At the vdW-DF3-opt2 level, hexagonal YSi2 shows a volume of 18.9 Å³ per atom. Experiment gives YSi2 (P6/mmm) a volume of 17.71 Å³/atom (diffraction).

According to rVV10, monoclinic Tl2Hg3Se4 (space group C2/c, monoclinic) has an energy of formation of -0.22 eV per atom.